formula	symmetry	system	theory	remark	result	experiment
AuHg4	I4/m, No. 87	-	DFT-r2SCAN	doubtful	lattice constant a 6.549 Å	-
Ru5Cu2Ni	R-3m, No. 166	-	DFT-PBEsol	-	lattice constant a 4.155 Å; lattice constant c 20.34 Å; density 11.32 g/cm³; mean distance to the nearest neighbour 2.509 Å	-
SnGeO2	Pc	+0.5% biaxial strain in the (010) plane	r2SCAN+rVV10	-	lattice constant a 4.917 Å; lattice constant b 5.443 Å; lattice constant c 5.183 Å; density 5.348 g/cm³; mean distance to the nearest neighbour 1.962 Å; shortest distance from Ge to its first shell of neighbours 1.887 Å	-
Cu2HgZrS2Te2	C2, No. 5	-0.75% [001] uniaxial strain	DFT-HSE06	-	lattice constant a 13.16 Å; lattice constant b 5.927 Å; lattice constant c 5.875 Å; density 5.951 g/cm³; mean distance to the nearest neighbour 2.458 Å; shortest distance from S to its first shell of neighbours 2.328 Å	-
TiMoS2Se2	P3m1	+3% uniaxial strain along [11-20]	r2SCAN+D3(BJ)	-	lattice constant a 3.315 Å; lattice constant c 12.44 Å; density 5.036 g/cm³; mean distance to the nearest neighbour 2.450 Å; shortest distance from S to its first shell of neighbours 2.402 Å; longest distance from S to its first shell of neighbours 2.444 Å	-
Mn4FeNi3	Pmmm, No. 47	-1% [010] uniaxial strain	DFT-PBEsol	-	lattice constant a 2.937 Å; lattice constant b 3.946 Å; lattice constant c 7.944 Å; density 8.146 g/cm³; mean distance to the nearest neighbour 2.451 Å; shortest distance from Ni to its first shell of neighbours 2.460 Å	-
HfPtGe	Pnma, No. 62	-	DFT-r2SCAN	-	lattice constant a 6.636 Å; lattice constant b 3.962 Å; lattice constant c 7.663 Å; density 14.71 g/cm³; mean distance to the nearest neighbour 2.590 Å; shortest distance from Hf to its first shell of neighbours 2.754 Å	a = 6.603, b = 3.95, c = 7.617 Å (quoted from experiment, on the paper's own axes)
AgSbS16F6	C2/c, No. 15	at a pressure of 1.5 GPa	r2SCAN+D3(BJ)	-	lattice constant a 16.66 Å; lattice constant b 7.651 Å; lattice constant c 15.20 Å; density 3.009 g/cm³; mean distance to the nearest neighbour 2.027 Å; shortest distance from Sb to its first shell of neighbours 1.889 Å	AgSbS16F6 (C2/c): a = 17.535, b = 7.846, c = 15.675 Å (single crystal, single-crystal X-ray diffraction, on the paper's own axes)
PbTi2RuO6	Fm-3m	at 8 GPa	DFT-r2SCAN	-	lattice constant a 7.690 Å; density 7.303 g/cm³; mean distance to the nearest neighbour 2.082 Å; mean distance from the Ru site to its 12 nearest neighbours 2.719 Å	-
YC2	C2/m	-	DFT-PBEsol	-	lattice constant a 5.101 Å; lattice constant b 5.028 Å; lattice constant c 6.109 Å; density 4.864 g/cm³; mean distance to the nearest neighbour 1.683 Å; β of the conventional cell 100.1 °	YC2 (tetragonal, I4/mmm): density = 4.53 g/cm³ (theoretical)
BaSiP2O8	C2/m, No. 12	(001)-plane biaxial strain: -0.8%	DFT-HSE06	-	lattice constant a 7.903 Å; lattice constant b 4.914 Å; lattice constant c 7.695 Å; density 3.961 g/cm³; mean distance to the nearest neighbour 1.640 Å; shortest distance from Ba to its first shell of neighbours 2.757 Å	-
Nb4Mn4Ni4Al3Ga	P-43m, No. 215	-	DFT-PBEsol	-	lattice constant a 5.920 Å; density 7.818 g/cm³; mean distance to the nearest neighbour 2.561 Å	-
Fe6Pt5Ni	Immm	-	DFT-PBEsol	-	lattice constant a 3.744 Å; lattice constant b 7.418 Å; lattice constant c 11.24 Å; density 14.56 g/cm³; mean distance to the nearest neighbour 2.593 Å	-
HfPt2S2Se4	P3m1, No. 156	at a pressure of 0.5 GPa	HSE06+D3	-	lattice constant a 3.658 Å; lattice constant c 16.61 Å; density 8.187 g/cm³; mean distance to the nearest neighbour 2.495 Å; shortest distance from S to its first shell of neighbours 2.413 Å; longest distance from S to its first shell of neighbours 2.525 Å	-
Hf2Pt2S3Se5	P3m1, No. 156	at a pressure of 2 GPa	r2SCAN+D3(BJ)	-	lattice constant a 3.648 Å; lattice constant c 22.14 Å; density 8.058 g/cm³; mean distance to the nearest neighbour 2.514 Å; shortest distance from Pt to its first shell of neighbours 2.417 Å; longest distance from Pt to its first shell of neighbours 2.492 Å	-
NbV7B8	C2	-	DFT-r2SCAN	-	lattice constant a 4.275 Å; lattice constant b 16.29 Å; lattice constant c 4.275 Å; density 5.979 g/cm³; mean distance to the nearest neighbour 2.026 Å; β of the conventional cell 90.12 °	-
In3Ga4Sb4As3	R3m	+3.6% biaxial strain in the (0001) plane	DFT-r2SCAN	-	lattice constant a 4.488 Å; lattice constant c 73.20 Å; density 5.209 g/cm³; mean distance to the nearest neighbour 2.628 Å; shortest distance from In to its first shell of neighbours 2.640 Å; longest distance from In to its first shell of neighbours 2.836 Å	-
Ba2MnTaO6	I4/mmm, No. 139	-	PBE+U	-	lattice constant a 5.882 Å; lattice constant c 7.934 Å	-
KRb3Li4Te4	Fmm2, No. 42	-	DFT-HSE06	-	lattice constant a 9.834 Å; lattice constant b 9.840 Å; lattice constant c 15.81 Å; density 3.619 g/cm³; mean distance to the nearest neighbour 3.115 Å	-
InGeTe3	R-3	-4.5% biaxial strain in the (0001) plane	HSE06+D3	-	lattice constant a 6.798 Å; lattice constant c 22.40 Å; density 6.338 g/cm³; mean distance to the nearest neighbour 2.591 Å; shortest distance from Te to its first shell of neighbours 2.534 Å; longest distance from Te to its first shell of neighbours 2.534 Å	unstrained InGeTe3 (R-3): a = 7.086, c = 21.206 Å (single crystal)
ScBiRu2O6	C2/m, No. 12	-	DFT-r2SCAN	-	lattice constant a 5.049 Å; lattice constant b 6.178 Å; lattice constant c 7.630 Å; density 7.785 g/cm³; mean distance to the nearest neighbour 2.055 Å; β of the conventional cell 98.25 °	-
NaLiSn4Cl10	I422	at 4 GPa	DFT-r2SCAN	-	lattice constant a 7.504 Å; lattice constant c 12.87 Å; density 3.939 g/cm³; mean distance to the nearest neighbour 2.691 Å; shortest distance from Li to its first shell of neighbours 2.932 Å; longest distance from Li to its first shell of neighbours 2.932 Å	-
Sc3Ni2Cu	P-3m1, No. 164	(0001)-plane biaxial strain: -2.4%	DFT-r2SCAN	-	lattice constant a 4.382 Å; lattice constant c 11.27 Å; density 5.596 g/cm³; mean distance to the nearest neighbour 2.693 Å; shortest distance from Cu to its first shell of neighbours 2.695 Å; longest distance from Cu to its first shell of neighbours 2.858 Å	-
Ba2SrRuO6	R-3, No. 148	-	DFT-PBEsol	-	lattice constant a 6.070 Å; lattice constant c 14.33 Å; density 6.096 g/cm³; mean distance to the nearest neighbour 2.115 Å	-
C2H6Cl5TaTe	Cmc21	-	r2SCAN+D3(BJ)	-	lattice constant a 8.104 Å; lattice constant b 12.04 Å; lattice constant c 10.78 Å; density 3.258 g/cm³; mean distance to the nearest neighbour 1.651 Å; shortest distance from H to its first shell of neighbours 1.085 Å	a = 8.023 Å (single crystal, 100 K, single-crystal X-ray diffraction, on the paper's own axes)
Sm2MnTiO6	P21/c, No. 14	-	PBE+U	-	lattice constant a 5.466 Å; lattice constant b 5.782 Å; lattice constant c 9.574 Å; β of the conventional cell 124.5 °	-
Co4Pd5PtNi2	P1, No. 1	P1 ordering, 40% unlike pairs	DFT-r2SCAN	-	lattice constant a 5.341 Å; lattice constant b 5.359 Å; lattice constant c 6.891 Å; density 11.34 g/cm³; mean distance to the nearest neighbour 2.515 Å	-
YAu2Zn5	Immm	-0.75% biaxial strain in the (001) plane	DFT-r2SCAN	-	lattice constant a 3.695 Å; lattice constant b 7.417 Å; lattice constant c 10.21 Å; density 9.608 g/cm³; mean distance to the nearest neighbour 2.634 Å; shortest distance from Au to its first shell of neighbours 2.558 Å	-
bromoform (CHBr3)	P63, No. 173	at a pressure of 2 GPa	HSE06+D3	-	lattice constant a 6.116 Å; lattice constant c 6.680 Å; density 3.879 g/cm³; mean distance to the nearest neighbour 1.581 Å; shortest distance from C to its first shell of neighbours 1.083 Å; longest distance from C to its first shell of neighbours 1.083 Å	-
NaCdVO4	Cmcm, No. 63	-	PBE+U	-	lattice constant a 5.950 Å; lattice constant b 9.312 Å; lattice constant c 7.132 Å	a = 5.788, b = 9.125, c = 6.99 Å (diffraction, on the paper's own axes)
AsS	C2/c, No. 15	-	HSE06+D3	-	lattice constant a 10.34 Å; lattice constant b 9.100 Å; lattice constant c 9.409 Å; density 3.294 g/cm³; mean distance to the nearest neighbour 2.223 Å; β of the conventional cell 103.0 °	a = 9.962, b = 9.313, c = 8.871 Å (beta (high-temperature polymorph), monoclinic C2/c, single crystal, single-crystal X-ray diffraction, on the paper's own axes); AsS (pararealgar, P21/c): density = 3.5 g/cm³ (from X-ray cell)
Mn2AlB2 MAB phase	-	-	DFT-r2SCAN	-	lattice constant a 2.868 Å; lattice constant b 11.04 Å; lattice constant c 2.813 Å; density 5.909 g/cm³; mean distance to the nearest neighbour 1.994 Å; shortest distance from B to its first shell of neighbours 1.741 Å	a = 2.92, b = 11.061, c = 2.896 Å (powder XRD, on the paper's own axes)